Crystal; Space group; Method; Volume per atom [Å3/atom]; expt.
ZnIn2SnN4; I-42m; HSE06; 14; -
Y3Ni2RhAs3; Cmcm; r²SCAN; 19; -
NaCoMnO4; Pmmn; r²SCAN; 11; -
thorium titanate; C2/c; r²SCAN; 12; volume 12.07 Å³/atom (diffraction)
Ta7Nb12N20; P63/mmc; r²SCAN; 11; -
HfPt5Ge; P4/mmm; r²SCAN; 16; -
BaCuGe; P63/mmc; r²SCAN; 26; -
Sc3SiB4; P-6m2; r²SCAN; 12; -
Sr3Bi2O; Cmcm; r²SCAN+rVV10; 31; -
ReB6O12; P-1; r²SCAN; 10; -
Sc13Hf15N29; R3m; r²SCAN+rVV10; 12; -
RuIrTe4; P21/c; r²SCAN; 22; -
Y12AuNb3O28; P2; HSE06; 13; -
ThCr2Si2-type LuIr2Si2; I4/mmm; r²SCAN; 16; -
HfMo7N12; Cm; PBEsol; 11; -
AlSiCN; P3m1; r²SCAN; 10; -
CdIn6SnP8; F-43m; r²SCAN+rVV10; 25; -
LiZn2AlS4; Pc; r²SCAN; 20; -
BaSrIrTaO6; F-43m; r²SCAN; 13; -
Sr6CaZr(BO3)6; R-3; r²SCAN+rVV10; 13; -
BeF2; P-1; r²SCAN+rVV10; 14; BeF2 (P6222): volume 12.43 Å³/atom (diffraction)
MnRhSb; P4/nmm; r²SCAN; 18; MnRhSb (F-43m): volume 19.34 Å³/atom (diffraction)
TlAsO2; P21/c; r²SCAN+rVV10; 18; -
MgZr3N4; I4/mmm; r²SCAN; 12; -
Zr8Ga3Ge11BiTe; Amm2; r²SCAN; 20; -
Co16Si15P; R3; r²SCAN; 11; -
Mg5Ta4O15; P3c1; HSE06; 11; -
Nd8PoO3(AsO4)7F; P1; r²SCAN; 14; -
LiBa8Cu3(AsO4)7(SO4); P1; r²SCAN+U; 17; -
ScV3O9; C2/m; r²SCAN+U; 12; -
CoMn2Ti3(PO4)6; R3; r²SCAN+U; 12; -
Ba7Hf4Nb2O19; I4/mmm; r²SCAN; 15; -